## InGaAl2N4 in I-42m
GW (G0W0@r2SCAN) results
computed VBM–CBM gap: 3.3 eV

## Ba2ZnAs2 in Ibam
HSE results
computed VBM–CBM gap: 1.2 eV

## Y3Ag2Al in P-3m1
HSE results
computed VBM–CBM gap: 0.0 eV

## Cs3O4F in I4/mmm, on the lattice of Rb3O4F
HSEsol results
computed VBM–CBM gap: 0.0 eV

## HfZrSnS6 in R3, on the lattice of HfTiSnS6
r²SCAN results
computed VBM–CBM gap: 0.9 eV

## Cl₄K₃Rb in No. 65
evGW0@r2SCAN results
computed VBM–CBM gap: 8.4 eV

## chalcopyrite AlCuSe₂
HSE06+D3(BJ) results
computed VBM–CBM gap: 2.4 eV
experimental value: band gap = 2.7 eV (chalcopyrite, direct)

## SZn in No. 186, at a pressure of 10 GPa
HSE results
computed VBM–CBM gap: 3.8 eV
experimental value: SZn (F-43m) at ambient pressure: band gap = 3.7 eV (295 K, optical transmission)